Computed values

crystal, space group, system, functional, remark, result, lab value
tetragonal W2Rh9Ga, No. 123, "Ta dopant on a W site, 1 in 8", hybrid DFT (HSE06), -, substitution energy -1.63 eV, -
AuAsO3, C2/m, "neutral F interstitial, 30-atom cell, from the pure elements", r²SCAN+D3(BJ), -, ΔE_f -0.42 eV, -
monoclinic ordered In0.5Al0.5P0.75As0.25, No. 8, -, DFT (r2SCAN), -, V/N 23.6 Å3/atom, -
rhombohedral Pt2Sn3, No. 167, -, PET-OMat-S (machine-learned potential), -, V/N 23.8 Å3/atom, Pt2Sn3 (P63/mmc): volume = 21.08 Å³/atom (diffraction)
(110) tetragonal Cu8Sn surface, No. 139, 11.0 Å film, r²SCAN+D3(BJ), -, DOS within ~0.2 eV of E_F 0.321 states/eV per atom, -
PtSSe, Cm, "sheet, 1 layer", HSE06+D3, -, energy of cleavage 0.37 J/m2, -
(11-20) hexagonal SrPdSb surface, No. 194, 11.2 Å film, BEEF-vdW, doubtful: it includes the strain energy of another functional's geometry, γ_surf 0.82 J/m2, -
(100) monoclinic Mn2Pd3Au6 surface, No. 12, 8.6 Å film, PET-OMat-S (machine-learned potential), -, γ_surf 1.22 J/m2, -
monoclinic La3BiIn4O12, No. 6, -, r²SCAN0, doubtful: it includes the strain energy of another functional's geometry, mixing energy relative to BiInO3 and LaInO3 in the Pnma structure 2.737 meV atom⁻¹, -
lithium niobate-type ZnGeO3, -, "P dopant on an O site, 1 in 24", DFT-PBEsol, -, calculated largest energy gap near the Fermi level 0.432 eV; calculated occupied-unoccupied gap 0.432 eV, -
rhombohedral ordered Hf0.75Ti0.25Se2, No. 166, -, HSE06+D3, -, calculated bandgap energy 0.72 eV, -
tetragonal NaMg2AlS4, No. 121, -, DFT-PBEsol, -, Voigt–Reuss–Hill shear modulus 13.97 GPa; Young's modulus (Voigt–Reuss–Hill average) 38.00 GPa; elastic stiffness c11 82.13 GPa; elastic stiffness c12 41.53 GPa; elastic stiffness c13 44.98 GPa, -
rhombohedral ordered InAs0.375Sb0.625, No. 160, "neutral In monovacancy (site 2 of 8), 48-atom cell, from the pure elements", DFT (r2SCAN), -, ΔE_f 2.61 eV, -
trigonal CaMg2N2, No. 164, "Ge dopant on a N site, 1 in 18", HSE03, -, calculated largest energy gap near the Fermi level 1.472 eV; calculated occupied-unoccupied gap 0.000 eV; net spin magnetic moment per cell 1 μ_B; maximum local spin moment 0.289 μ_B, "undoped CaMg2N2 (trigonal P-3m1): band gap = 3.2 eV (powder, 300 K, diffuse reflectance)"
BaMgAu2Zn2, C2/m, "neutral O interstitial, 24-atom cell", DFT (r2SCAN), -, greatest distance moved by any host atom 0.182 Å, -
EuRhSi3, I4mm, "neutral Eu vacancy, 25-atom cell, from the pure elements", DFT (r2SCAN), doubtful: it includes the strain energy of another functional's geometry, ΔE_f 4.24 eV, -
cubic La3Au3Sb4, No. 220, "Zn dopant on an Au site, 1 in 12", SevenNet-0 (machine-learned potential), -, substitution energy 0.58 eV, -
Al4As3Sb, I212121, "Ge substituting for Sb, 1 in 4", DFT (r2SCAN), -, unit-cell parameter a 5.754 Å; b-axis lattice constant 5.770 Å; c lattice constant 23.24 Å; average of the 4 shortest interatomic distances from the doping site 2.472 Å; volume change per atom -1.202 %, -
Cd5SSeTe3, Cm, "neutral Cd vacancy (next to 1 Se and 3 Te), 30-atom cell", DFT-PBEsol, -, calculated occupied-unoccupied gap 0.000 eV, -
tetragonal BeGaAlTe4, No. 82, "neutral Te monovacancy, 35-atom cell", r²SCAN0, -, calculated largest energy gap near the Fermi level 2.438 eV; calculated occupied-unoccupied gap 2.438 eV, -
WC-type NbN, P-6m2, "As substituting for Nb, 1 in 18", DFT-PBEsol, -, DOS within ~0.4 eV of E_F 0.140 states/eV per atom, -
orthorhombic ordered ScHf0.5Zr1.5Al3, No. 44, -, hybrid DFT (HSE06), -, DOS within ~0.4 eV of E_F 0.577 states/eV per atom, -
(010) monoclinic YPt2In surface, No. 11, 8.7 Å film, r²SCAN+SOC, doubtful: it includes the strain energy of another functional's geometry, γ_surf 1.42 J/m2, -
tetragonal CsCuBr3, No. 139, -, hybrid DFT (HSE06), -, calculated direct band gap 0.516 eV, -